1. ZrSn2S6 (C2/m, monoclinic): rVV10 (remark: without LO-TO splitting) maximum zone-center phonon frequency (no LO-TO splitting) 313 cm^-1
2. CdHg2ZnTe4 (P-4m2, tetragonal), ε_biax = +2% in the (110) plane, all other strains zero: r2SCAN (remark: without LO-TO splitting) maximum zone-center phonon frequency (no LO-TO splitting) 165 cm^-1
3. LaScPt2Zn (I-4m2, tetragonal): SevenNet-0 (machine-learned potential) (remark: without LO-TO splitting) maximum zone-center phonon frequency (no LO-TO splitting) 200 cm^-1
4. MgYZn2Pb (I-4m2, tetragonal): PET-OMat-S (machine-learned potential) (remark: without LO-TO splitting) maximum zone-center phonon frequency (no LO-TO splitting) 252 cm^-1
5. Sr4Ti3O10 (I4/mmm), -0.5% biaxial strain in the (001) plane: PBEsol (remark: without LO-TO splitting) maximum zone-center phonon frequency (no LO-TO splitting) 724 cm^-1
6. KNa2InCl6 (R-3, rhombohedral): PBEsol (remark: without LO-TO splitting) maximum zone-center phonon frequency (no LO-TO splitting) 269 cm^-1
7. B2NP (P-4m2, tetragonal), under biaxial strain of +3% in the (110) plane: r2SCAN (remark: without LO-TO splitting) maximum zone-center phonon frequency (no LO-TO splitting) 944 cm^-1
8. CdHgSeTe (R3m), +1% biaxial strain in the (0001) plane: SevenNet-l3i5+D3(BJ) (machine-learned potential) (remark: without LO-TO splitting) maximum zone-center phonon frequency (no LO-TO splitting) 165 cm^-1
9. Al4SnSb (P4/mmm, tetragonal): MACE-MPA-0 (machine-learned potential) (remark: without LO-TO splitting) maximum zone-center phonon frequency (no LO-TO splitting) 247 cm^-1
10. Ba2MgAu (P4/mmm, tetragonal): PBEsol (remark: without LO-TO splitting) maximum zone-center phonon frequency (no LO-TO splitting) 145 cm^-1
11. Ni2AuCu3 (P4/mmm, tetragonal): HISS (remark: without LO-TO splitting) maximum zone-center phonon frequency (no LO-TO splitting) 255 cm^-1
12. FeAgO4 (I-4, tetragonal), at the lattice parameters of RuAgO4: r2SCAN (remark: doubtful: it relaxed to a cell whose proportions differ from the given one's by over 8%; without LO-TO splitting) maximum zone-center phonon frequency (no LO-TO splitting) 811 cm^-1
13. GeS2 (Fdd2), +3% shear strain between [001] and [010]: PBEsol (remark: without LO-TO splitting) maximum zone-center phonon frequency (no LO-TO splitting) 428 cm^-1
14. In3Ga4P7 (R3m): r2SCAN (remark: without LO-TO splitting) maximum zone-center phonon frequency (no LO-TO splitting) 383 cm^-1
15. CsCl2 (I4/mmm), -1.5% uniaxial strain along [100], other dimensions held: r2SCAN (remark: without LO-TO splitting) maximum zone-center phonon frequency (no LO-TO splitting) 339 cm^-1
16. ZrTi2GeO8 (Cmmm, orthorhombic): PBEsol (remark: without LO-TO splitting) maximum zone-center phonon frequency (no LO-TO splitting) 794 cm^-1
17. half-Heusler CuMgBi, under 3 GPa: PBEsol (remark: without LO-TO splitting) maximum zone-center phonon frequency (no LO-TO splitting) 213 cm^-1
18. TiNiCoAl (F-43m): PBEsol (remark: without LO-TO splitting) maximum zone-center phonon frequency (no LO-TO splitting) 339 cm^-1
19. RbBe2F5 (C2, monoclinic): PBEsol (remark: without LO-TO splitting) maximum zone-center phonon frequency (no LO-TO splitting) 951 cm^-1
20. BaCaMg2 (P4/mmm, tetragonal), at the lattice parameters of BaSrMg2: MACE-MPA-0 (machine-learned potential) (remark: without LO-TO splitting) maximum zone-center phonon frequency (no LO-TO splitting) 153 cm^-1
21. Rb2ZnI3Cl (Immm, orthorhombic): SevenNet-l3i5 (machine-learned potential) (remark: without LO-TO splitting) maximum zone-center phonon frequency (no LO-TO splitting) 112 cm^-1
22. InGa6P7 (R3m, rhombohedral), under biaxial strain of +1% in the (0001) plane: PBEsol (remark: without LO-TO splitting) maximum zone-center phonon frequency (no LO-TO splitting) 381 cm^-1
23. RbBiSe2 (R-3m, rhombohedral): SevenNet-l3i5 (machine-learned potential) (remark: without LO-TO splitting) maximum zone-center phonon frequency (no LO-TO splitting) 136 cm^-1
24. MoPt2-type VPt2: HSE06 (remark: without LO-TO splitting) maximum zone-center phonon frequency (no LO-TO splitting) 239 cm^-1
25. CaGeBr4 (C2/m, monoclinic): rVV10 (remark: without LO-TO splitting) maximum zone-center phonon frequency (no LO-TO splitting) 223 cm^-1
26. NbAs2 (P6422): r2SCAN (remark: without LO-TO splitting) maximum zone-center phonon frequency (no LO-TO splitting) 196 cm^-1 [expt.: NbAs2 (monoclinic, C2/m): highest zone-centre phonon 300 cm⁻¹ (single crystal, 10 K, polarized Raman scattering)]
27. BeIn2SnAs2P2 (C2, monoclinic), under 1 GPa: r2SCAN (remark: without LO-TO splitting) maximum zone-center phonon frequency (no LO-TO splitting) 534 cm^-1
28. AgCu5 (Pmmm): MACE-MPA-0 (machine-learned potential) (remark: without LO-TO splitting) maximum zone-center phonon frequency (no LO-TO splitting) 223 cm^-1
29. KMgCuS2 (P2/c, monoclinic): PET-OMat-S+D3(BJ) (machine-learned potential) (remark: without LO-TO splitting) maximum zone-center phonon frequency (no LO-TO splitting) 417 cm^-1
30. Be2SSe (P-4m2, tetragonal): r2SCAN (remark: without LO-TO splitting) maximum zone-center phonon frequency (no LO-TO splitting) 632 cm^-1
31. SrCu2Cd (R-3m, rhombohedral): PBEsol (remark: without LO-TO splitting) maximum zone-center phonon frequency (no LO-TO splitting) 200 cm^-1
32. Ba2GaAl (R3m, rhombohedral): optB88-vdW (remark: without LO-TO splitting) maximum zone-center phonon frequency (no LO-TO splitting) 267 cm^-1